DFT results

DFT-PBEsol run on θ-CuAl2 (I4/mcm, tetragonal) finished: single-crystal elastic constant C33 = 194.7 GPa, single-crystal elastic constant C44 = 28.70 GPa, isotropic Poisson ratio (VRH) = 0.324, longitudinal wave velocity of the polycrystalline aggregate = 6.090 km/s, shear sound speed (polycrystalline) = 3.109 km/s, Θ_D (elastic) = 425.5 K; vs observed: Poisson's ratio = 0.34, Debye temperature = 402 K (single crystal, from elastic constants, pulse-echo-overlap elastic constants at 4.2 K)
DFT-PBEsol run on GaTi4N2S (P-6m2, hexagonal) finished: single-crystal elastic constant C33 = 327.0 GPa, single-crystal elastic constant C44 = 144.1 GPa, isotropic Poisson ratio (VRH) = 0.225, longitudinal wave velocity of the polycrystalline aggregate = 7.925 km/s, shear sound speed (polycrystalline) = 4.719 km/s, Θ_D (elastic) = 674.7 K
DFT-PBEsol run on RhHf2 (P-3m1, trigonal) finished: single-crystal elastic constant C33 = 201.8 GPa, single-crystal elastic constant C44 = 46.18 GPa, isotropic Poisson ratio (VRH) = 0.396, longitudinal wave velocity of the polycrystalline aggregate = 3.754 km/s, shear sound speed (polycrystalline) = 1.559 km/s, Θ_D (elastic) = 200.8 K; vs observed: RhHf2 (Fd-3m): Debye temperature = 178 K (calorimetric, annealed 2 h at 1300 C)
DFT-PBEsol run on Al3AgAs2Te2 (P-4m2, tetragonal) finished: single-crystal elastic constant C33 = 85.20 GPa, single-crystal elastic constant C44 = 27.95 GPa, isotropic Poisson ratio (VRH) = 0.323, longitudinal wave velocity of the polycrystalline aggregate = 4.433 km/s, shear sound speed (polycrystalline) = 2.267 km/s, Θ_D (elastic) = 254.3 K
DFT-HSE06 run on Ga2SbSe (P4/mmm) finished: single-crystal elastic constant C33 = 114.7 GPa, single-crystal elastic constant C44 = 31.35 GPa, isotropic Poisson ratio (VRH) = 0.270, longitudinal wave velocity of the polycrystalline aggregate = 4.213 km/s, shear sound speed (polycrystalline) = 2.366 km/s, Θ_D (elastic) = 279.2 K
DFT-PBEsol run on ordered ZnSn0.5Si0.5P2 (I-4, tetragonal) finished: single-crystal elastic constant C33 = 123.1 GPa, single-crystal elastic constant C44 = 60.51 GPa, isotropic Poisson ratio (VRH) = 0.261, longitudinal wave velocity of the polycrystalline aggregate = 5.933 km/s, shear sound speed (polycrystalline) = 3.373 km/s, Θ_D (elastic) = 408.4 K
DFT-PBEsol run on PbCs2F6 (P-3m1, trigonal) finished: single-crystal elastic constant C33 = 28.33 GPa, single-crystal elastic constant C44 = 10.34 GPa, isotropic Poisson ratio (VRH) = 0.299, longitudinal wave velocity of the polycrystalline aggregate = 2.529 km/s, shear sound speed (polycrystalline) = 1.355 km/s, Θ_D (elastic) = 166.6 K
DFT-r2SCAN run on Mg2SSe (I-42d) finished: single-crystal elastic constant C33 = 69.74 GPa, single-crystal elastic constant C44 = 29.31 GPa, isotropic Poisson ratio (VRH) = 0.342, longitudinal wave velocity of the polycrystalline aggregate = 5.471 km/s, shear sound speed (polycrystalline) = 2.680 km/s, Θ_D (elastic) = 309.4 K
DFT-PBEsol run on Cu2GeSiAs4 (I-42m) finished: single-crystal elastic constant C33 = 131.1 GPa, single-crystal elastic constant C44 = 44.61 GPa, isotropic Poisson ratio (VRH) = 0.339, longitudinal wave velocity of the polycrystalline aggregate = 4.709 km/s, shear sound speed (polycrystalline) = 2.326 km/s, Θ_D (elastic) = 284.6 K
DFT-PBEsol run on AuAg2Y2Sr (I4mm, tetragonal) finished: single-crystal elastic constant C33 = 99.19 GPa, single-crystal elastic constant C44 = 26.73 GPa, max. Γ phonon freq. (computed cell) = 157.8 cm^-1, isotropic Poisson ratio (VRH) = 0.305, longitudinal wave velocity of the polycrystalline aggregate = 3.591 km/s, shear sound speed (polycrystalline) = 1.901 km/s
DFT-PBEsol run on Li2CuPS4 (I-4) finished: single-crystal elastic constant C33 = 61.64 GPa, single-crystal elastic constant C44 = 30.13 GPa, max. Γ phonon freq. (computed cell) = 505.4 cm^-1, isotropic Poisson ratio (VRH) = 0.325, longitudinal wave velocity of the polycrystalline aggregate = 5.243 km/s, shear sound speed (polycrystalline) = 2.669 km/s
DFT-PBEsol run on Zr2N2O (I4/mmm, tetragonal) finished: single-crystal elastic constant C33 = 273.3 GPa, single-crystal elastic constant C44 = 17.64 GPa, isotropic Poisson ratio (VRH) = 0.385, longitudinal wave velocity of the polycrystalline aggregate = 6.965 km/s, shear sound speed (polycrystalline) = 3.008 km/s, Θ_D (elastic) = 389.6 K